Computed values

HSE06 gives Ge4SPoTe2 [Fmm2] (+2.4% biaxial strain in (001), no Poisson relaxation) a calculated band gap of 0.6 eV.
revPBE0 gives Rb2KNb3O9 [P3m1] a calculated band gap of 4.9 eV.
HSEsol predicts that ZnWO4 [P2/c] (+2% uniaxial strain along [001]) has a calculated band gap of 4.4 eV.
PBEsol+DMFT predicts that Pd2Ag [I4/mmm] has a calculated band gap of 0.0 eV.
HSE06 predicts that Sn5S2SeTe2 [R-3m] (biaxial ε_∥ = +0.8%, (0001) plane) has a calculated band gap of 0.0 eV.
TASK gives Cd3Be5S4Se4 [P3m1] (pressurized to 4 GPa) a calculated band gap of 1.9 eV.
HSE06 predicts that LaTaN2O [Fmmm] (uniaxial strain ∥ [100]: +1.5%) has a calculated band gap of 1.5 eV. As measured, unstrained LaTaN2O (perovskite) has an optical gap of 2.0 eV (powder, from absorption onset wavelength, diffuse reflectance).
PBEsol predicts that Pt7Ni3 [C2/m] (no spin) has a calculated band gap of 0.0 eV.
PBEsol gives PtCo2Ge2 [P4/mbm] a calculated band gap of 0.0 eV.
r²SCAN predicts that CoGe2 [Cmce] (biaxial ε_∥ = +4.5%, (100) plane) has a calculated band gap of 0.0 eV. When unstrained CoGe2 (phase not stated) is measured, the band gap is 0 eV (metallic, no gap).
HSE06+D3 gives H4GeNI3 [R3] (remark: doubtful: two programs disagree under rev-vdW-DF2) a calculated band gap of 2.2 eV.
HSE06 predicts that YCo2B2 [Fddd] has a calculated band gap of 0.0 eV.
GW (G0W0@PBEsol) predicts that C18H18Br2N2O2 [P-1] (pressurized to 2 GPa) has a calculated band gap of 5.1 eV.
HSE12s gives MnTiF6 [P-1] (-2% biaxial strain in the (010) plane) a calculated band gap of 4.2 eV.
HSE12s gives SiBr4 [C2/c] (pressurized to 8 GPa) a calculated band gap of 5.2 eV.
r²SCAN gives TiReAs2 [Pmc21] a calculated band gap of 0.0 eV.
LDA+U predicts that Mg3MnO4 [Cmmm] has a calculated band gap of 2.4 eV.
HSE06 gives In2BiSb [P21/m] (+0.75% biaxial strain in the (100) plane) a calculated band gap of 0.0 eV.
r²SCAN predicts that Ru2Co3Pd2 [C2/m] has a calculated band gap of 0.0 eV.
BLYP gives MgIn2SnN4 [Pmm2] a calculated band gap of 0.0 eV.
PBEsol+SOC predicts that CaCo2As2 [I4/mmm] has a calculated band gap of 0.0 eV.
HLE17 predicts that RuIn3 [P4_2/mnm] has a calculated band gap of 0.2 eV.
HSE06 gives hexagonal close-packed Al (+3.6% shear, axes [0001] and [11-20]) a calculated band gap of 0.0 eV. When unstrained Al (Fm-3m) is measured, the band gap is 0 eV (a metal, no gap).
PBEsol gives Ru3PtAl4 [R-3m] (+1.5% biaxial strain in (0001), no Poisson relaxation) a calculated band gap of 0.0 eV.
r²SCAN predicts that orthorhombic Cu2GeSe3 (uniaxial strain ∥ [010]: +1.5%) has a calculated band gap of 0.0 eV. As measured, unstrained Cu2GeSe3 (Imm2) has a band gap of 0.8 eV (thermal gap).
LDA predicts that Li2HgGeS2Se2 [Fmm2] has a calculated band gap of 1.1 eV.
AK13 predicts that MgAgCl3 [P-31m] has a calculated band gap of 4.7 eV.
HSE06 predicts that Li2HgGeS3Se [Cm] has a calculated band gap of 2.5 eV.
r²SCAN gives HfTiN2 [Pmmn] (fixed HfZrN2 cell) a calculated band gap of 0.0 eV.
r²SCAN50 predicts that C18H10Cl2O2S2 [P-1] (pressurized to 4 GPa) has a calculated band gap of 4.1 eV. Experimentally, C18H10Cl2O2S2 (P-1) at ambient pressure has an optical gap of 2.08 eV (295 K, optical spectroscopy).
r²SCAN predicts that NbMnAl [P6_3/mmc] (without spin polarization) has a calculated band gap of 0.0 eV.
HSE06 gives Mg3Cd2ZnTe6 [P-4m2] (uniaxially strained by +1.5% along [001], zero transverse strain) a calculated band gap of 2.3 eV.